Computed values

Calculations on NaYTe4O10 (space group P42/nbc) with B3LYP yield a computed minimum direct band gap of 4.82 eV.
With r²SCAN0, we obtain for ErVO4 (space group I41/amd) (remark: 4f levels left out) a computed minimum direct band gap of 5.68 eV.
Calculations on zinc-blende mercury(II) selenide with r²SCAN0 (remark: without LO-TO splitting) yield a highest optical phonon frequency at Γ of 118 cm-1. Experimentally, HgSe (F-43m) has a highest zone-centre phonon of 132 cm⁻¹ (far-infrared reflectivity).
Calculations on rhombohedral gallium(III) fluoride (geometry optimized with r2SCAN) with r²SCAN with independent particles and HSE06's gap, where absorption reaches 1 per μm yield a computed optical band gap of 8.01 eV. In experiments on it, the band gap is 9.8 eV.